First-principles data

| Compound | Symmetry | Case | Theory | Remark | Result | measured |
|---|---|---|---|---|---|---|
| La2CdCuSi2 | No. 187 | - | r2SCAN meta-GGA | - | density 6.035 g/cm³; mean distance to the nearest neighbour 2.742 Å; lattice constant a 4.342 Å; lattice constant c 8.593 Å; mean distance from the Cd site to its 3 nearest neighbours 2.507 Å | - |
| Zr2VTa | No. 166 | - | DFT (PBEsol) | not the ground state | density 9.184 g/cm³; mean distance to the nearest neighbour 2.890 Å; lattice constant a 4.718 Å; lattice constant c 11.66 Å; mean distance from the Ta site to its 8 nearest neighbours 2.898 Å | - |
| Pb2AlNbO6 | Fm-3m | - | HSE06 hybrid DFT | - | density 8.731 g/cm³; mean distance to the nearest neighbour 2.103 Å; lattice constant a 7.827 Å; mean distance from the Pb site to its 12 nearest neighbours 2.767 Å | - |
| Ca2N2Cl | No. 15 | - | DFT (PBEsol) | - | density 2.908 g/cm³; mean distance to the nearest neighbour 1.973 Å; lattice constant a 13.81 Å; lattice constant b 3.818 Å; lattice constant c 6.399 Å; β of the conventional cell 103.4 ° | - |
| Ag3SO4F | No. 215 | uniaxial strain ∥ [110]: -1% | HSE06 hybrid DFT | - | density 5.639 g/cm³; mean distance to the nearest neighbour 1.937 Å; shortest distance from O to its first shell of neighbours 1.478 Å; longest distance from O to its first shell of neighbours 1.480 Å; mean transverse strain 0.477 % | - |
| Mg3CdSe4 | Cmmm | - | HSE06 hybrid DFT | - | density 4.939 g/cm³; mean distance to the nearest neighbour 2.741 Å; lattice constant a 7.811 Å; lattice constant b 11.05 Å; lattice constant c 3.906 Å; mean distance from the Cd site to its 6 nearest neighbours 2.804 Å | - |
| Ag4Cd | No. 71 | - | r2SCAN meta-GGA | - | density 10.13 g/cm³; mean distance to the nearest neighbour 2.897 Å; lattice constant a 2.922 Å; lattice constant b 4.146 Å; lattice constant c 14.71 Å; mean distance from the Cd site to its 12 nearest neighbours 2.946 Å | - |
| TiTa3Nb4 | No. 123 | - | DFT (PBEsol) | - | density 11.45 g/cm³; mean distance to the nearest neighbour 2.829 Å; lattice constant a 4.626 Å; lattice constant c 6.523 Å; mean distance from the Ti site to its 8 nearest neighbours 2.833 Å | - |
| MgPbF6 | R-3 | - | r2SCAN meta-GGA | - | density 5.221 g/cm³; mean distance to the nearest neighbour 1.994 Å; lattice constant a 5.184 Å; lattice constant c 14.17 Å; mean distance from the Mg site to its 6 nearest neighbours 1.982 Å | a = 5.25, c = 13.96 Å |
| CdSc3O | Pm-3m | - | r2SCAN meta-GGA | - | density 5.044 g/cm³; mean distance to the nearest neighbour 2.396 Å; lattice constant a 4.426 Å; mean distance from the O site to its 6 nearest neighbours 2.213 Å | - |
| GeO2 | No. 205 | - | r2SCAN meta-GGA | - | density 6.720 g/cm³; mean distance to the nearest neighbour 1.918 Å; lattice constant a 4.694 Å; mean distance from the Ge site to its 6 nearest neighbours 1.918 Å | GeO2 (α): density = 6.239 g/cm³ |
| Ba2Mg4Se5S | No. 5 | - | HSE06 hybrid DFT | - | density 4.283 g/cm³; mean distance to the nearest neighbour 2.705 Å; lattice constant a 6.868 Å; lattice constant b 13.55 Å; lattice constant c 6.866 Å; β of the conventional cell 104.3 ° | - |
| Zr2Zn2Al3In | No. 69 | - | r2SCAN meta-GGA | - | density 6.017 g/cm³; mean distance to the nearest neighbour 2.901 Å; lattice constant a 8.202 Å; lattice constant b 8.209 Å; lattice constant c 8.344 Å; mean distance from Al to its 12 nearest neighbours 2.918 Å | - |
| delta-Pd2Al3 | P-3m1 | - | r2SCAN meta-GGA | - | density 6.139 g/cm³; mean distance to the nearest neighbour 2.536 Å; lattice constant a 4.211 Å; lattice constant c 5.175 Å; mean distance from the Pd site to its 11 nearest neighbours 2.686 Å | density = 6.132 g/cm³ (X-ray), a = 4.219, c = 5.161 Å (D5_13) |
| Rb2InBiBrCl5 | P1 | - | HSE06 hybrid DFT | - | density 3.362 g/cm³; mean distance to the nearest neighbour 2.889 Å; lattice constant a 8.086 Å; lattice constant b 7.890 Å; lattice constant c 8.131 Å; mean distance from Cl to its nearest neighbour 2.720 Å | - |
| Y2MoAl3 | No. 166 | - | r2SCAN meta-GGA | - | density 4.888 g/cm³; mean distance to the nearest neighbour 2.898 Å; lattice constant a 5.580 Å; lattice constant c 13.40 Å; mean distance from the Y site to its 16 nearest neighbours 3.287 Å | - |
| MoRh2Cu | I4/mmm | - | r2SCAN meta-GGA | - | density 11.15 g/cm³; mean distance to the nearest neighbour 2.655 Å; mean distance from Mo to its 12 nearest neighbours 2.681 Å | - |
| ZrNi2B2 | No. 139 | - | r2SCAN meta-GGA | - | density 7.432 g/cm³; mean distance to the nearest neighbour 2.090 Å; mean distance from Zr to its 16 nearest neighbours 2.682 Å | - |
| Mg2LaCdP3 | No. 194 | - | r2SCAN meta-GGA | - | density 3.883 g/cm³; mean distance to the nearest neighbour 2.623 Å; lattice constant a 4.278 Å; lattice constant c 21.20 Å; mean distance from the Cd site to its 3 nearest neighbours 2.470 Å | - |
| Pb5SSe4 | R3m | - | r2SCAN meta-GGA | - | density 6.154 g/cm³; mean distance to the nearest neighbour 2.816 Å; lattice constant a 4.134 Å; lattice constant c 75.68 Å; mean distance from the Pb site to its 4 nearest neighbours 3.000 Å | - |
| Y2Ni2Si | Immm | - | r2SCAN meta-GGA | - | density 6.041 g/cm³; mean distance to the nearest neighbour 2.598 Å; lattice constant a 4.024 Å; lattice constant b 5.199 Å; lattice constant c 8.495 Å; mean distance from the Y site to its 15 nearest neighbours 3.144 Å | - |
| Al8Cu3Ir | P422 | - | DFT (PBEsol) | - | density 5.601 g/cm³; mean distance to the nearest neighbour 2.522 Å; lattice constant a 6.012 Å; lattice constant c 4.911 Å; mean distance from Cu to its 10 nearest neighbours 2.546 Å; mean distance from Ir to its 10 nearest neighbours 2.548 Å | - |
| InGa | P-6m2 | - | r2SCAN meta-GGA | - | density 6.769 g/cm³; mean distance to the nearest neighbour 3.159 Å; lattice constant a 3.192 Å; lattice constant c 5.131 Å; mean distance from the In site to its 12 nearest neighbours 3.175 Å | - |
| Sn2H3Br | No. 63 | - | r²SCAN+rVV10 | - | density 4.898 g/cm³; mean distance to the nearest neighbour 2.205 Å; lattice constant a 4.056 Å; lattice constant b 13.01 Å; lattice constant c 8.234 Å; mean distance from the H site to its first shell of neighbours 2.360 Å | - |
| TaV4W | No. 216 | - | r2SCAN meta-GGA | - | density 10.87 g/cm³; mean distance to the nearest neighbour 2.628 Å; lattice constant a 7.029 Å; mean distance from the Ta site to its 16 nearest neighbours 2.947 Å | - |
| Be5Co | No. 216 | - | r2SCAN meta-GGA | - | density 3.611 g/cm³; mean distance to the nearest neighbour 2.147 Å; lattice constant a 5.762 Å; mean distance from the Co site to its 16 nearest neighbours 2.415 Å | a = 5.852 Å (UNi5 type); Be5Co (phase not stated): density = 3.446 g/cm³ (X-ray density) |
| Zn2Hf2S5O | No. 1 | - | r2SCAN meta-GGA | - | density 5.694 g/cm³; mean distance to the nearest neighbour 2.223 Å; lattice constant a 6.034 Å; lattice constant b 6.328 Å; lattice constant c 6.469 Å; mean distance from O to its 4 nearest neighbours 2.548 Å | - |
| VZn3 | No. 221 | - | r2SCAN meta-GGA | - | density 7.597 g/cm³; mean distance to the nearest neighbour 2.673 Å; lattice constant a 3.780 Å; mean distance from the Zn site to its 12 nearest neighbours 2.673 Å | a = 3.848 Å (diffraction) |
| SrThBr6 | No. 148 | - | r2SCAN meta-GGA | - | density 4.363 g/cm³; mean distance to the nearest neighbour 2.876 Å; lattice constant a 7.208 Å; lattice constant c 20.28 Å; mean distance from the Br site to its 2 nearest neighbours 2.957 Å | - |
| TaIrCo4 | No. 216 | - | r2SCAN meta-GGA | - | density 13.68 g/cm³; mean distance to the nearest neighbour 2.488 Å; lattice constant a 6.662 Å; mean distance from the Ir site to its 16 nearest neighbours 2.792 Å | - |
| ZrMoSe2Te2 | P3m1 | - | r²SCAN+rVV10 | - | density 6.606 g/cm³; mean distance to the nearest neighbour 2.682 Å; lattice constant a 3.661 Å; lattice constant c 13.00 Å; mean distance from the Mo site to its 6 nearest neighbours 2.671 Å | - |
| BaInAlGe2 | No. 156 | - | DFT (PBEsol) | - | density 5.419 g/cm³; mean distance to the nearest neighbour 2.787 Å; lattice constant a 4.409 Å; lattice constant c 7.725 Å; mean distance from the Ba site to its 6 nearest neighbours 3.292 Å | - |